Simulation summary

SnN (Fm-3m) was studied in WC, where its DOS near E_F (about ±0.2 eV) equals 0.456 states/eV per atom and its average v_F equals 8.110 10⁵ m/s.
SnGe3Se4 (Pm) (+1.5% biaxial strain in the (001) plane) was studied in LDA (remark: doubtful), where its effective mass of electrons equals 0.37 m0.
Zn6S2Se3Te (Cm) was studied in Stillinger-Weber (force field), where its cell volume per atom equals 22.8 Å³/atom.
Within PET-OMat-S (machine-learned potential), w-boron nitride (-1.5% biaxial strain in the (0001) plane) is found to have a cell volume per atom of 5.8 Å³/atom. In experiments on unstrained BN (F-43m), the volume is 5.91 Å³/atom (diffraction).
Within PET-OMat-S (machine-learned potential), ordered IrGe0.25Si0.75 (Pm) is found to have a formation energy from the elements of -0.59 eV per atom.
Within PBEsol, Li3Fe3TeO8 (R-3m) (+0.8% uniaxial strain along [0001]) is found to have a net spin moment of 0.87 μ_B/atom.
Nb3Mo3Al2 (R32) (-2% biaxial strain in the (0001) plane) was studied in PBE, where its cell volume per atom equals 16.2 Å³/atom.
Within PBEsol, BaPd2As2 (P4/mmm) is found to have a cell volume per atom of 21.2 Å³/atom.
Within SevenNet-0+D3(BJ) (machine-learned potential), HfZr3S8 (P-43m) is found to have a Hill shear modulus of 16.43 GPa, an E_VRH of 47.21 GPa, a Hill-averaged Poisson ratio of 0.437, a longitudinal sound velocity v_l (polycrystalline) of 5.490 km s⁻¹, an aggregate shear-wave velocity V_S of 1.836 km s⁻¹ and a θ_D^el of 228.6 K.
CeCu2Ge2 (I4/mmm) was studied in PBEsol, where its lattice parameter a equals 4.103 Å, its unit-cell parameter c equals 10.00 Å, its mass density equals 8.133 g/cm3 and its mean nearest-neighbour (NN) spacing equals 2.562 Å. Measurements on CeCu2Ge2 (I4/mmm) find a = 4.143, c = 10.156 Å (1.5 K, neutron powder diffraction).
Within Stillinger-Weber (force field), ordered Cd0.5Zn0.5Te (I-42d) is found to have a cell volume per atom of 31.1 Å³/atom.
Within WC, In3PAs2 (C2) (C2 order with 50% unlike pairs) is found to have a calculated energy gap of 0.00 eV. As measured, In3PAs2 (alloy, F-43m) has a band gap of 0.7 eV (0 K, transmission edge and photoluminescence).